Q: What does GW (G₀W₀@PBEsol) give for MoSTe (R3m, rhombohedral) (external pressure of 2 GPa)?
A: The calculated smallest direct gap is 1.888 eV.

Task: estimate the GW (G₀W₀@PBE) result for K2NaAsCl6 (Fm-3m) (at 2 GPa).
Answer: calculated smallest direct gap 5.132 eV

Task: estimate the HSE06@PBE result for YLuO3 (P-3m1, trigonal) ((0001) biaxial strain, ε∥ = +1%, ε⊥ = 0).
Answer: calculated smallest direct gap 6.106 eV

Task: estimate the HSE06@PBE result for silicon(IV) oxide (SiO2) (Fddd, orthorhombic) (+2.4% uniaxial strain parallel to [001]).
Answer: calculated smallest direct gap 7.478 eV
Experiment gives unstrained SiO2 (P42/mnm) an optical gap of 8.75 eV (single crystal, 290 K, optical absorption threshold).

Q: What does GW (G₀W₀@PBE) give for ScBN2 (R3m, rhombohedral) (at the lattice parameters of GaBN2)?
A: The calculated smallest direct gap is 3.812 eV.

Q: What does HSEsol give for WMoSe4 (P-6m2, hexagonal)?
A: The calculated smallest direct gap is 1.818 eV.
In the lab, WMoSe4 (alloy, P63/mmc) shows a smallest direct gap of 1.56 eV (optical absorption at room temperature).

Task: estimate the PBE0@PBE result for Sn2Si3 (Cm, monoclinic) (biaxially strained by -1% in the (001) plane) (remark: doubtful: the step to a band edge, which was taken from another method's bands, may not hold here).
Answer: calculated smallest direct gap 1.530 eV

Q: What does HSE06@PBE give for thallium monochloride (TlCl) (Fm-3m, cubic) (+2.25% strain along the [001] axis, no transverse cell relaxation)?
A: The calculated smallest direct gap is 3.368 eV.
Experiment gives unstrained TlCl (Pm-3m) a smallest direct gap of 3.42 eV.

Task: estimate the HSE06@PBE result for GaB3N3P (P3m1, trigonal).
Answer: calculated smallest direct gap 1.024 eV

Q: What does HSE06@PBE give for zincblende indium monophosphide (F-43m, cubic) (biaxially strained by -1.5% in the (001) plane)?
A: The calculated smallest direct gap is 1.153 eV.
When unstrained InP (cubic (-43m), F-43m) is measured, the band gap is 1.35 eV.

Task: estimate the PBE0@PBE result for zinc-blende GaN (F-43m) (+0.5% uniaxial strain along [111]).
Answer: calculated smallest direct gap 3.618 eV
In the lab, unstrained GaN (zincblende, F-43m) shows a band gap of 3.3 eV (low temperature).

Task: estimate the GW (G₀W₀@PBE) result for MgZnO2 (P3m1, trigonal).
Answer: calculated smallest direct gap 3.243 eV
As measured, MgZnO2 (alloy, P63mc) has a band gap of 4.5 eV (film).

Task: estimate the AM05 result for Cu2ZnSnS4 (I-4).
Answer: calculated smallest direct gap 0.211 eV

Q: What does HSE06@PBE give for a 2D form of germanium(II) sulfide (GeS) (in-plane strain: +1.5%, biaxial)?
A: The calculated smallest direct gap is 2.755 eV.

Task: estimate the r2SCAN meta-GGA result for Ga5InAs6 (P3m1, trigonal).
Answer: calculated smallest direct gap 0.445 eV

Q: What does HSE06@PBE give for diindium trisulfide (In2S3) (R-3m, rhombohedral) (+1% uniaxial strain parallel to [1-100])?
A: The calculated smallest direct gap is 1.699 eV.
In the lab, unstrained In2S3 (β, I41/amd) shows a smallest direct gap of 2.03 eV (300 K, optical).

Q: What does HSE06 hybrid DFT give for dicesium tin hexaiodide (Cs2SnI6) (Fm-3m, cubic)?
A: The calculated smallest direct gap is 0.741 eV.

Q: What does HSE03 give for HgTiO3 (R-3c)?
A: The calculated smallest direct gap is 2.582 eV.

Q: What does DFT (PBE) give for alpha-calcium pentafluoroaluminate (+4.5% [001]/[010] shear strain)?
A: The calculated smallest direct gap is 7.131 eV.

Task: estimate the HSE06 hybrid DFT result for wurtzite AlAs (P63mc).
Answer: calculated smallest direct gap 2.428 eV
In the lab, AlAs (F-43m) shows a smallest direct gap of 3.13 eV.

Q: What does DFT-LDA give for magnesium metaniobate (MgNb2O6) (P-42_1m, tetragonal)?
A: The calculated smallest direct gap is 2.439 eV.
When MgNb2O6 (Pbcn) is measured, the optical gap is 4.2 eV (single crystal, 15 K, optical absorption edge).

Q: What does DFT (PBE) give for In3GaO6 (R3) (+2% biaxial strain in the (0001) plane)?
A: The calculated smallest direct gap is 1.087 eV.

Q: What does r2SCAN meta-GGA give for TiSiC2 (P3m1, trigonal) (biaxially strained by +2.4% in the (0001) plane)?
A: The calculated smallest direct gap is 1.607 eV.

Task: estimate the GW (G₀W₀@PBE) result for B1 lead monotelluride.
Answer: calculated smallest direct gap 0.990 eV
As measured, PbTe (Fm-3m) has a smallest direct gap of 0.32 eV (rocksalt, 300 K).

Q: What does GW (G₀W₀@PBE) give for tetragonal barium metatitanate (P4mm, tetragonal)?
A: The calculated smallest direct gap is 3.712 eV.
Experiment gives it a smallest direct gap of 3.05 eV (tetragonal, single crystal, 298 K, from k^2 extrapolation, optical absorption edge).

Q: What does HSE06 hybrid DFT give for CuTaS3 (Pnma, orthorhombic)?
A: The calculated smallest direct gap is 1.088 eV.
In experiments on it, the optical gap is 1.0 eV (roughly, at an unstated temperature, by diffuse reflectance, on a powder).

Task: estimate the rSCAN result for a 2D form of SnSSe.
Answer: calculated smallest direct gap 0.866 eV

Task: estimate the PBEsol0 result for LaBiGa2O6 (P-3m1) (on the lattice of LaBiAl2O6).
Answer: calculated smallest direct gap 4.547 eV

Q: What does DFT (PBE) give for HfGe2SiO8 (Pm, monoclinic)?
A: The calculated smallest direct gap is 1.877 eV.

Q: What does GW (G₀W₀@LDA) give for 2H-WSe2 (P63/mmc) (remark: doubtful)?
A: The calculated smallest direct gap is 2.269 eV.
Measurements on it find a smallest direct gap of 1.69 eV (0 K, reflectance of the A exciton).

Task: estimate the rev-vdW-DF2 result for Rb2Ge2Cl3I3 (Pmmm, orthorhombic) (remark: doubtful: the gap is so narrow that the bands may be crossed or inverted).
Answer: calculated smallest direct gap 0.096 eV

Q: What does HSE06@PBE give for ZrS3 (P21/m)?
A: The calculated smallest direct gap is 2.191 eV.
In the lab, it shows a smallest direct gap of 2.57 eV (ZrSe3 type, single crystal, E perpendicular to b, optical absorption).